HSE06 predicts that NbMo2Pt2Ga6 in Cm (lattice parameters set to NbMo2Pt2Al6 values) has a computed band gap E_g of 0.0 eV. HSE06 gives SbCuTe2 in P2_1/m a computed band gap E_g of 0.5 eV. PBE0 gives Ruddlesden-Popper Ba4Zr3S10 in I4/mmm (+3% [110] uniaxial strain, lateral dimensions fixed) a computed band gap E_g of 1.9 eV. HSE06 predicts that Mg4SnSiO8 in P3m1 (uniaxial strain ε = +1% along [1-100]) has a computed band gap E_g of 4.8 eV. PBEsol+SOC predicts that NiCu5 in P2/m has a computed band gap E_g of 0.0 eV. HSE06 gives CaIn2BaCl6 in R3 a computed band gap E_g of 4.6 eV. revTPSS predicts that Pb2UP2O10 in C2/m has a computed band gap E_g of 2.4 eV. PBEsol predicts that Co2Pd2Ni3 in R3m has a computed band gap E_g of 0.0 eV. rev-vdW-DF2 gives SnReMoS6 in P3m1 a computed band gap E_g of 0.0 eV. TM predicts that Pt5Au in Cmmm has a computed band gap E_g of 0.0 eV. M06-SX gives CaPuO4 in R-3m (remark: doubtful) a computed band gap E_g of 0.0 eV. HSE12 predicts that Mn2S3 in R-3c (at 6 GPa) has a computed band gap E_g of 0.0 eV. LAK predicts that Pb4SnS3Se2 in I4/mmm has a computed band gap E_g of 0.6 eV. HSE06 gives C3Si in Pmma ((001) in-plane biaxial strain of +3%) a computed band gap E_g of 1.7 eV. r²SCAN gives Zr4HfAlN6 in C2/m a computed band gap E_g of 0.0 eV. HSE06 gives Nb2CoZn in P4/mmm a computed band gap E_g of 0.0 eV. N12 gives Hf3Zr3N2 in R32 (at 6 GPa) a computed band gap E_g of 0.0 eV. PBEsol gives Mg2GdAg in I4/mmm a computed band gap E_g of 0.0 eV. Experiment gives C26H16 (P-1) at ambient pressure an optical gap of 1.4 eV (lowest singlet exciton). r²SCAN predicts that C26H16 in P-1 (at a pressure of 2 GPa) has a computed band gap E_g of 0.0 eV. revTPSS predicts that anti-CdI2-type Ti2O in P-3m1 has a computed band gap E_g of 0.0 eV. PBEsol predicts that Pd3Al in Pm-3m has a computed band gap E_g of 0.0 eV. LDA gives C20H10N2 in P-1 (at 1.5 GPa) a computed band gap E_g of 0.7 eV. HSE06 predicts that BaCoSn3 in I4mm has a computed band gap E_g of 0.0 eV. HSE03 gives MgAl2Se2Te2 in C2 a computed band gap E_g of 2.6 eV. Measurements on unstrained MnPd (P4/mmm) find a band gap of 0 eV (metallic, no gap). HSE06 predicts that B2 MnPd in Pm-3m (-2.4% biaxial strain in the (001) plane) (remark: not the ground state) has a computed band gap E_g of 0.0 eV. HSE06 predicts that FeGa2S4 in P-3m1 (ISPIN = 1) has a computed band gap E_g of 2.6 eV. In the lab, unstrained BiOBr (P4/nmm) shows a band gap of 2.75 eV. MN15 gives tetragonal BiOBr in P4/nmm (-4.5% (001) biaxial strain, out-of-plane dimension fixed) a computed band gap E_g of 5.0 eV. HSE06 gives Lu3PBi2 in P-3m1 ((0001) in-plane biaxial strain of -0.75%) a computed band gap E_g of 0.0 eV. HSE12 predicts that Pb2KCuS2F2 in P-4m2 has a computed band gap E_g of 2.7 eV. HSE12s gives Fe2BC3 in Fmm2 (remark: doubtful: it relaxed to a cell whose proportions differ from the given one's by over 8%) a computed band gap E_g of 0.0 eV. HSE06 predicts that Fe2MnPd in Fm-3m (at a pressure of 20 GPa) has a computed band gap E_g of 0.0 eV. r²SCAN gives Ca4AsS2Cl in I4/mmm a computed band gap E_g of 1.7 eV.